Calculated properties

α-CsCl by BEEF-vdW (remark: without LO-TO splitting) -> top optical phonon 70 cm-1; vs measured: CsCl (Pm-3m): highest zone-centre phonon = 101 cm⁻¹ (film, far-infrared transmission)
GaP by HSEsol (remark: without LO-TO splitting) -> top optical phonon 371 cm-1; vs measured: highest zone-centre phonon = 367 cm⁻¹ (zinc blende, Raman spectroscopy)
pyrochlore La2Hf2O7 in Fd-3m by SCAN (remark: without LO-TO splitting) -> top optical phonon 769 cm-1; vs measured: highest zone-centre phonon = 755 cm⁻¹ (pyrochlore, powder, highest Raman-active mode, F2g, Raman spectroscopy)
ε-FeSi in P2_13, #198 by BLYP (remark: without LO-TO splitting) -> top optical phonon 432 cm-1; vs measured: highest zone-centre phonon = 454 cm⁻¹ (cubic B20, single crystal, 4 K, far-infrared reflectivity)
tetragonal WCaO4 by LDA (remark: without LO-TO splitting) -> top optical phonon 917 cm-1; vs measured: highest zone-centre phonon = 912 cm⁻¹ (scheelite, single crystal, Raman, Ag mode)
InSb by PBE0 (remark: without LO-TO splitting) -> top optical phonon 179 cm-1; vs measured: highest zone-centre phonon = 184.8 cm⁻¹
SnCoCu2S4 in I-42m, #121 by GGA-PBEsol (remark: without LO-TO splitting) -> top optical phonon 335 cm-1
corundum-type Ta2Mg4O9 in P-3c1, #165 by r²SCAN (remark: without LO-TO splitting) -> top optical phonon 818 cm-1; vs measured: highest zone-centre phonon = 823 cm⁻¹ (powder, 84 K, Raman scattering)
TaKO3 in Pm-3m, #221 by r2SCAN0 (remark: without LO-TO splitting) -> top optical phonon 545 cm-1; vs measured: highest zone-centre phonon = 546 cm⁻¹ (single crystal, 300 K, hyper-Raman scattering)
perovskite CoKF3 by LAK (remark: without LO-TO splitting) -> top optical phonon 453 cm-1; vs measured: highest zone-centre phonon = 422.9 cm⁻¹ (infrared reflectivity fit)
chalcopyrite InCuS2 in I-42d, #122 by revPBE (remark: without LO-TO splitting) -> top optical phonon 291 cm-1; vs measured: highest zone-centre phonon = 328 cm⁻¹ (infrared spectroscopy)
CdTe by PET-OMAD, harmonic, on a structure that the potential relaxed and DFT didn't (remark: without LO-TO splitting) -> top optical phonon 143 cm-1; vs measured: highest zone-centre phonon = 141 cm⁻¹ (Raman scattering)
chalcopyrite AgGaS2 in I-42d by MS2 (remark: without LO-TO splitting) -> top optical phonon 361 cm-1; vs measured: highest zone-centre phonon = 368.3 cm⁻¹ (E(TO) mode)
B1 MnO by r2SCAN+U (remark: without LO-TO splitting) -> top optical phonon 256 cm-1; vs measured: highest zone-centre phonon = 262.1 cm⁻¹ (rock salt, paramagnetic, 300 K, inelastic neutron scattering)
Sc3CrO6 in R-3 by B3LYP (remark: without LO-TO splitting) -> top optical phonon 693 cm-1
tetragonal spinel Mn3O4 by r2SCAN+U, harmonic (remark: without LO-TO splitting) -> top optical phonon 642 cm-1; vs measured: highest zone-centre phonon = 660 cm⁻¹ (tetragonal spinel, single crystal, 300 K, Raman scattering)